First-principles data

formula	space group	method	elastic Debye temperature [K]	measured
MgCoIrSn	F-43m	DFT (r2SCAN)	319.0	-
CaCdMo2O8	#82	DFT-PBEsol	342.6	-
Mn2Al3Ga3	Cmm2	PET-OMat-S (machine-learned potential)	419.6	-
La3NbO7	#62	DFT-PBEsol	415.1	-
Ni3Al	I4/mmm	DFT (r2SCAN)	456.3	Ni3Al (Cu3Au type, Pm-3m): Debye temperature 467 K (calorimetric, from fit over 10 to 15 K, heat capacity)
LiI	P63/mmc	PBEsol+D3(BJ)	220.8	LiI (Fm-3m): Debye temperature 200 K (from the low-temperature heat capacity)
CaCd	Pnma	HISS	202.3	-
BaSi4O9	#5	DFT-PBEsol	548.8	-